Computed values

cubic SnCoSi (space group F$\bar{4}$3m); PBEsol; volume 15.8 Å³/atom
LuLiSTe (space group R-3m); PBEsol; volume 23.3 Å³/atom
cubic In$_{6}$Zr (space group Fm$\bar{3}$m); PBEsol; volume 24.6 Å³/atom
trigonal Al$_{3}$NPAs (space group P3m1), at 16 GPa; WC; volume 15.4 Å³/atom
ZnCdGa4O8 (space group F-43m); PET-OMat-S (machine-learned potential); volume 11.4 Å³/atom
tetragonal SNF (space group P$\bar{4}$2$_{1}$c), at 1 GPa; PET-MAD-S 1.6+D3(BJ) (machine-learned potential); volume 13.4 Å³/atom
tetragonal ZnHg$_{2}$CdTe$_{4}$ (space group P$\bar{4}$m2); HSE06; volume 33.7 Å³/atom
TaNbSi2C4 (space group P3m1); HSE06; volume 12.2 Å³/atom
trigonal Ge$_{2}$Si (space group P3m1), -0.75% biaxial strain in the (0001) plane; LDA; volume 21.1 Å³/atom
Rh2O3(II)-type Ga$_{2}$O$_{3}$, +2% uniaxial strain along [001]; HSE06; volume 9.4 Å³/atom; vs lab value: unstrained Ga2O3 (C2/m): volume = 10.44 Å³/atom (273 K, diffraction)
AgTl2GaF6 (space group P-3m1); PET-MAD-S 1.6 (machine-learned potential); volume 18.2 Å³/atom
cubic CuBe$_{5}$ (space group F$\bar{4}$3m); TPSS; volume 8.5 Å³/atom